Computed values

With MEAM (force field), we obtain for orthorhombic MnCo₇ (Cmm2, No. 35) a cell volume per atom of 11.1 A^3/atom. Calculations on In2AlP3 (P3m1) (-0.8% uniaxial strain along [0001]) with PET-MAD-S 1.6+D3(BJ) (machine-learned potential) yield a cell volume per atom of 23.5 A^3/atom. With PET-OMat-S (machine-learned potential), we obtain for zinc-blende aluminum phosphide (-3% uniaxial strain along [110]) (remark: without LO-TO splitting) a highest phonon wavenumber at q = 0 (without LO–TO splitting) of 437 cm-1. As measured, unstrained AlP (F-43m) has a zone-centre TO phonon of 54.6 meV (300 K). With MACE-MPA-0 (machine-learned potential), we obtain for YN (P63/mmc) (remark: without LO-TO splitting) a highest phonon wavenumber at q = 0 (without LO–TO splitting) of 406 cm-1. Calculations on monoclinic Mg₁₀TlAl (C2, No. 5) with r²SCAN yield an avg. NN distance at the Al site (12 neighbors) of 3.107 angstrom. With LDA, we obtain for Pb4SSeTe2 (Fmmm) an E_form of -0.44 eV per atom. With GGA-PBE, we obtain for trigonal ordered Cd₀.₅Hg₀.₅Se (P3m1, No. 156) a lowest ω_opt(Γ) (< 0 if imaginary) of 27.90 cm-1. With HSE, we obtain for In5GaN6 (P3m1) (-3% uniaxial strain along [11-20]) a theoretical E_gap of 0.76 eV. Calculations on hexagonal MgSc₇ (P6̄m2, No. 187) (-2.4% biaxial strain in the (0001) plane) with LDA yield a mean density of states in a window of roughly ±0.2 eV centred on EF of 1.901 states/eV per atom, an energy relative to the unstrained structure of 9.937 meV atom⁻¹ and an average in-plane normal stress (+ tensile, − compressive) of -2.968 GPa. Calculations on CsCl-type TiFe (+3.6% biaxial strain in the (001) plane, other dimensions held) with EAM (force field) yield an energy relative to the unstrained structure of 30.92 meV atom⁻¹ and an average in-plane normal stress (+ tensile, − compressive) of 9.088 GPa. Calculations on zinc-blende Si₀.₅Ge₀.₅ with GW (G₀W₀@PBE) yield a theoretical lowest direct bandgap of 2.472 eV. With GGA-PBE, we obtain for tetragonal La₂FeAlO₆ (P4/mmm, No. 123) a mean density of states in a window of roughly ±0.2 eV centred on EF of 0.258 states/eV per atom and a spin polarization near EF of -57.65 %. Calculations on a sheet of GeSe (germanium selenide) with GGA-PBE yield an electron affinity (EA) of 3.68 eV. With TASK, we obtain for defect chalcopyrite CdAl2Se4 (I-4) (+2.4% biaxial strain in the (001) plane) a theoretical lowest direct bandgap of 3.556 eV. Measurements on unstrained CdAl2Se4 (I-4) find a band gap of 3.07 eV (single crystal, 85 K, transmittance and reflectance). With LDA, we obtain for hexagonal HfSiC₂ (P6₃mc, No. 186) (+3% uniaxial strain along [11-20], other dimensions held) a theoretical E_gap of 1.15 eV. Calculations on a sheet of BiSb₅Se₃Te₆ (+1.5% uniaxial strain along a shortest lattice vector, other dimensions held) with GGA-PBEsol yield a VBM depth below vacuum of 5.06 eV.